Computed values

ClSTb (P4/nmm) | SevenNet-0 (machine-learned potential) | lowest optical phonon at the zone centre (negative if imaginary): 54.12 cm⁻¹
Cd₃SeSnTe₃ (P4/mmm) | DFT (PBEsol) | formation energy: -0.30 eV/atom
NiPtV₆ (Pm3̄) | r2SCAN meta-GGA (remark: doubtful) | electron-phonon coupling constant λ: 0.918 | electrons' mean free path at 300 K: 1.135 nm
Al₃Rh (P6₃/mmc) | PET-OMat-S (machine-learned potential) | bulk modulus: 131 GPa
IrW₃ (Pm3̄n), using the Cr₃Ir cell parameters | r²SCAN-L | calculated band gap: 0.00 eV; vs experiment: unstrained IrW3 (phase not stated): band gap 0 eV (a metal, no gap)
zircon-type HfO₄Si | DFT (PBEsol) | lowest optical phonon at the zone centre (negative if imaginary): 135.5 cm⁻¹ | mean lattice thermal conductivity at 300 K: 19.47 W/(m K) | lattice thermal conductivity across the c axis at 300 K: 18.67 W/(m K) | lattice thermal conductivity along the c axis at 300 K: 21.06 W/(m K) | mean lattice thermal conductivity at 300 K with a single isotope of each element: 19.59 W/(m K); vs experiment: thermal conductivity 11 W/(m K) (polycrystal, 295 K), thermal conductivity 13.3 W/(m K) (polycrystal, 97.6% dense, 303 K, laser flash and hot disk)
ordered In₀.₃₇₅Ga₀.₆₂₅Sb (I4̄m2) | optB86b-vdW (remark: doubtful: it includes the strain energy of another functional's geometry) | energy of mixing from InSb and GaSb in the F-43m structure: 15.57 meV/atom
Ge₂Rh₄Zn (P4/mmm) | HSE06 hybrid DFT (remark: doubtful: it includes the strain energy of another functional's geometry) | formation energy: -0.69 eV/atom
Lu₃S₂Sb₂Y (Cm) | SevenNet-0 (machine-learned potential) | shear modulus (Hill average): 26.52 GPa | Young's modulus (Hill average): 71.28 GPa | Poisson's ratio (Hill average): 0.344 | longitudinal speed of sound in a polycrystal: 3.736 km/s | transverse speed of sound in a polycrystal: 1.823 km/s | elastic Debye temperature: 211.4 K
A15 SbTa₃ | HSE06 hybrid DFT (remark: without LO-TO splitting) | highest zone-center phonon frequency: 216 cm-1
AlInSe₃ (R3c), using the InAlS₃ cell parameters | r2SCAN meta-GGA | mean distance to the nearest neighbour: 2.428 Å | mean distance from the Se site to its 4 nearest neighbours: 2.538 Å
Pd₂PtSc (P4/mmm), under 10 GPa pressure | MS-B86bl | volume: 14.9 Å³/atom
ordered Si₁.₅Ge₀.₅C₃ (Cm), (100) biaxial strain, ε = +1.5% | RS-DDH | calculated smallest direct gap: 1.707 eV
CuLiMgS₄Sn (I4̄), (001) biaxial strain, ε = +1% | SevenNet-l3i5 (machine-learned potential) | volume: 22.0 Å³/atom
BrGaSe (P2₁/m) | SevenNet-0+D3(BJ) (machine-learned potential) (remark: doubtful: it relaxed to a cell whose proportions differ from the given one's by over 8%; without LO-TO splitting) | highest zone-center phonon frequency: 305 cm-1
CaHN (Pnma) | r2SCAN meta-GGA | density: 2.699 g/cm³ | mean distance to the nearest neighbour: 1.480 Å | lattice constant a: 6.997 Å | lattice constant b: 3.674 Å | lattice constant c: 5.274 Å | mean distance from the Ca site to its 8 nearest neighbours: 2.480 Å
MgPb₄Se₄Te (I4/m) | DFT (PBEsol) | hole mass (harmonic mean over directions): 0.260 m_e | shear modulus (Hill average): 25.79 GPa | Young's modulus (Hill average): 65.83 GPa | elastic constant C11: 106.9 GPa | elastic constant C12: 26.13 GPa
La₂Sb₂Si₃Sn (Fmmm) | r2SCAN meta-GGA | density of states within about 0.4 eV of the Fermi level: 0.572 states/eV per atom | highest zone-centre vibration of the computed cell: 196.2 cm⁻¹
SnAs2Se4 (R-3m) | HSE12 | calculated smallest direct gap: 0.811 eV
La2Rh4CoNiB2 (I4/mmm) | SevenNet-l3i5 (machine-learned potential) | lowest optical phonon at the zone centre (negative if imaginary): 32.28 cm⁻¹
Cd₅MgTe₇Zn (Cm), under 4 GPa pressure | PBEsol+D3(BJ) | calculated band gap: 1.22 eV
Cd₂SSe₃Zn₂ (Amm2) | PET-MAD-S 1.6 (machine-learned potential) | bulk modulus: 57 GPa
CCoCuLa₂ (P4/mmm) | SevenNet-0 (machine-learned potential) | formation energy: -0.21 eV/atom
Si₄TiVZr₂ (Pm) | r2SCAN meta-GGA | mean distance from the V site to its 7 nearest neighbours: 2.636 Å